Calculated properties

## rocksalt lead monotelluride in Fm$\bar{3}$m
r²SCAN+rVV10 results
largest eigenvalue of κ$_{lat}$ (r2SCAN, phonon BTE, T = 300 K): 1.86 W/mK

## Ag$_{3}$Se$_{2}$TaTe$_{2}$ in Cmm2
r²SCAN+rVV10 results
volume: 30.5 Å^3/atom

## AlOSc$_{3}$ in Pm$\bar{3}$m
r2SCAN results
magnetic moment: 0.00 μB/atom

## Mn3Ga4 in C2/m
r2SCAN results
formation energy per atom: -0.15 eV/atom

## AlCuSSe in I2$_{1}$2$_{1}$2$_{1}$, temperature: 300
Boltzmann equation in PET-MAD, on a structure that the potential relaxed and DFT didn't results
proportion of lattice thermal conductivity due to interband phonon tunnelling at room temperature (Boltzmann transport, machine-learned interatomic potential): 2.87 %
proportion of heat-carrying phonon scattering due to 4-phonon interactions at room temperature (Peierls-Boltzmann equation, machine-learning force field): 15.0 %
mean free path above which phonons carry half of the heat at room temperature (Boltzmann transport, machine-learned potential): 130.9 nm
aa component of the lattice thermal conductivity tensor at room temperature (phonon Boltzmann equation, ML interatomic potential): 4.57 W/mK
κ$_{ph}$,b (300 K, MLIP + BTE): 4.50 W/mK
lattice thermal conductivity along [001] at room temperature obtained by solving the BTE with MLIP force constants: 4.50 W/mK

## Mn$_{3}$S$_{4}$Se$_{2}$ in Pbca
r2SCAN results
bulk elastic modulus: 62 GPa

## Ag2MnSiSe4 in Pmn21, (010) surface
r2SCAN results
ionization potential (IP): 5.46 eV

## Hf2Si in I4/mcm
Ziman's formula (on r²SCAN's electron-phonon coupling, with PBEsol's spin-orbit correction) results
phonon-limited TCR at room temperature: 0.367 % per K

## CaIrO3-type diiron trioxide
PBEsol+DMFT at 600 K with no U on the anions results
E(α = 5 μm⁻¹) in DMFT (insulator): 3.2 eV
DMFT-calculated linear absorption coefficient for 633 nm light: 0.0 per μm
reflectance at a wavelength of 633 nm from dynamical mean-field theory: 12 %
paramagnetic band gap in the DMFT optical calculation: 2.6 eV
DMFT solar absorptance of a 200 nm film: 6 %
lab value: Fe2O3 (hematite, R-3c): band gap 2.2 eV (direct)

## P$_{2}$Rb$_{2}$S$_{6}$ in Immm
r²SCAN+rVV10 results
calculated minimum direct energy gap: 2.01 eV

## K$_{2}$O$_{3}$Zn$_{2}$ in P2$_{1}$/c
HSE06 results
calculated minimum direct energy gap: 3.15 eV

## hexagonal lithium iodate
r2SCAN results
formation energy per atom: -1.00 eV/atom
lab value: formation enthalpy -122.35 kcal/mol, or -1.0611 eV/atom (298 K)

## Bi4Ti3O12 in Pc
r²SCANh results
formation energy per atom: -2.29 eV/atom

## zinc iron oxide in Imma
r²SCAN+U results
site magnetic moment (max.): 3.96 Bohr magnetons
magnetization: 0.00 T
magnetic energy difference ΔE = E$_{other}$ − E$_{FM}$ (lowest-energy other order): -200 meV per magnetic atom
lab value: ZnFe2O4 (Fd-3m): ordered moment 3 μB (single crystal, for Fe, 6 K, single-crystal neutron diffraction); ZnFe2O4 (spinel, Fd-3m): saturation magnetisation 0.276 T (film, nanostructure, sputtered, annealed 300 C in air, nanocrystalline, cation-disordered, field in plane)

## NbTi$_{2}$Zn in I4/mmm
r²SCAN+rVV10 results
volume: 16.2 Å^3/atom

## As$_{3}$Ca$_{3}$Ga in Pnma
r2SCAN results
mass density: 4.01 g/cm³
E$_{hull}$ (compound itself excluded from the hull): -22 meV/atom
atomisation energy per atom: 3.73 eV/atom
lab value: density 4.02 g/cm³ (orthorhombic, calculated from X-ray cell)

## ordered Cd$_{0.5}$Zn$_{0.5}$Se in P$\bar{4}$m2
r2SCAN results
largest eigenvalue of κ$_{lat}$ (r2SCAN, phonon BTE, T = 300 K): 7.32 W/mK

## ThBN in Cmcm
r2SCAN results
magnetic moment: 0.00 μB/atom

## YCo2B2 in I4/mmm
r²SCAN+rVV10 results
modulus of rigidity: 117 GPa
Young's modulus E: 282 GPa

## Sm2Dy3Ge4 in P21/c, (010) surface
r2SCAN results
work function: 2.60 eV

## 1T-PtS2 in P-3m1, scheme: MBD-FI, parts: layers
HSE06+MBD-FI (on r²SCAN+rVV10's structures) results
exfoliation energy at the HSE06+MBD-FI level: 14.3 meV/Å^2

## CaPdSi in P2$_{1}$/c
anisotropic Eliashberg theory in r²SCAN results
r2SCAN superconducting critical temperature from the anisotropic Eliashberg equations with any spin–orbit coupling (SOC) correction applied: 1.4 K

## AlB$_{4}$Sc$_{3}$ in Pmmm
r2SCAN results
r2SCAN electron-phonon resistivity at room temperature in the lowest-resistivity direction, including any SOC correction: 10.69 μΩ-cm

## Li3Ti4O8 in R-3m
r2SCAN results
remark: only rough, in a semimetal
median-to-maximum ratio of the plasma frequencies along the three principal axes: 0.79

## Ni$_{12}$P$_{7}$Zr$_{2}$ in P$\bar{6}$
anisotropic Eliashberg theory in r²SCAN results
anisotropic Eliashberg T$_{c}$ (r2SCAN): 0.0 K

## Al$_{2}$Ca$_{5}$ in Ibam
r2SCAN results
magnetic moment: 0.00 μB/atom

## SeTe$_{2}$Y$_{2}$ in Immm
HSE06+D3 results
formation energy per atom: -1.81 eV/atom

## Bi$_{5}$Sc$_{6}$Te in C2/m
r²SCAN+rVV10 results
magnetic moment: 0.00 μB/atom

## As$_{4}$BeSi$_{2}$Zn in I$\bar{4}$
PBEsol, with HSE06's band energies results
μ(m*$_{DOS}$/m$_{0}$)^(3/2) for electrons: 430 cm2/V·s
electron mobility μ$_{n}$ parallel to c (tetragonal, trigonal or hexagonal symmetry): 420 cm2/V·s

## Ge5Te6 in P-31c, temperature: 300
HSE06 results
four-phonon scattering rate normalized to the total rate for heat-carrying phonons at room temperature (BTE at the HSE06 level): 14.2 %
Λ$_{50}$ at room temperature (phonon BTE, HSE06): 6.9 nm

## Rb2Zn3SiP4 in Ibam, temperature: 300
Boltzmann equation in r²SCAN+rVV10 results
average lattice thermal conductivity at room temperature (r2SCAN+rVV10): 2.55 W/mK
lowest principal lattice thermal conductivity at room temperature from the phonon Boltzmann equation with r2SCAN force constants: 1.54 W/mK
lattice thermal conductivity anisotropy ratio κ$_{max}$/κ$_{min}$ at room temperature (BTE, r2SCAN): 2.09
mean ratio of phonon line width to phonon frequency at room temperature (DFT-BTE, r2SCAN): 2.37 %
proportion of κ$_{L}$ due to wave-like phonon tunnelling at room temperature (Boltzmann equation, r2SCAN): 7.06 %

## AcGe$_{3}$ in P6$_{3}$/mmc
isotropic Eliashberg theory in r²SCAN results
superconducting transition temperature from isotropic Eliashberg theory: 4.4 K